Simulation summary

We ran PBEsol on CaMgHfGe$_{2}$ (Cmmm, No. 65) and found that its lattice constant a is 9.786 Å, its lattice constant b is 10.29 Å, its lattice constant c is 4.033 Å, its density is 6.350 g/cm³, its mean distance to the nearest neighbour is 2.711 Å and its shortest distance from Ca to its first shell of neighbours is 2.913 Å.
When beta-Bi$_{2}$Pd (+1.2% biaxial strain in the (001) plane) is calculated with PBE+D3(BJ), the lattice constant a is 3.415 Å, the lattice constant c is 12.50 Å, the density is 11.95 g/cm³, the mean distance to the nearest neighbour is 2.975 Å, the shortest distance from Pd to its first shell of neighbours is 2.975 Å and the longest distance from Pd to its first shell of neighbours is 2.975 Å. Measurements on unstrained Bi2Pd (tetragonal beta phase, I4/mmm) find a = 3.369, c = 12.98 Å (single crystal, X-ray diffraction). Measurements on unstrained Bi2Pd (β, I4/mmm) find a density of 11.87 g/cm³ (X-ray density).
When Bi$_{2}$O$_{2}$Se (I4/mmm, No. 139) is calculated with PBE, the lattice constant a is 3.927 Å, the lattice constant c is 12.41 Å, the density is 9.183 g/cm³ and the mean distance to the nearest neighbour is 2.538 Å. Measurements on it find a = 3.89 Å (body-centred tetragonal layered, X-ray diffraction).
We ran PBE on Ga$_{3}$AlO$_{6}$ (R3, No. 146) (+2% biaxial strain in the (0001) plane) and found that its lattice constant a is 5.100 Å, its lattice constant c is 13.33 Å, its density is 5.510 g/cm³, its mean distance to the nearest neighbour is 1.950 Å, its shortest distance from Al to its first shell of neighbours is 1.922 Å and its longest distance from Al to its first shell of neighbours is 2.004 Å.
We ran PBEsol on SnSiGe2 (P31m) and found that its lattice constant a is 7.121 Å, its lattice constant c is 6.793 Å, its density is 4.878 g/cm³ and its mean distance to the nearest neighbour is 2.455 Å.
When SnMoS3Se (P3m1) (at 6 GPa) is calculated with PBE+D3(BJ), the lattice constant a is 3.338 Å, the lattice constant c is 11.33 Å, the density is 5.920 g/cm³, the mean distance to the nearest neighbour is 2.496 Å and the mean distance from the Sn site to its 6 nearest neighbours is 2.531 Å.
When AlB2-type NbB2 (P6/mmm) is calculated with PBEsol, the lattice constant a is 3.096 Å, the lattice constant c is 3.286 Å, the density is 6.972 g/cm³, the mean distance to the nearest neighbour is 2.001 Å, the shortest distance from B to its first shell of neighbours is 1.788 Å and the longest distance from B to its first shell of neighbours is 1.788 Å. In experiments on NbB2 (P6/mmm), a = 3.089, c = 3.303 Å (ε, hexagonal) and the density is 6.97 g/cm³ (hexagonal).
We ran PBEsol on Ta$_{3}$V$_{3}$GaGe (R3, No. 146) and found that its lattice constant a is 7.022 Å, its lattice constant c is 8.453 Å, its density is 11.56 g/cm³ and its mean distance to the nearest neighbour is 2.529 Å.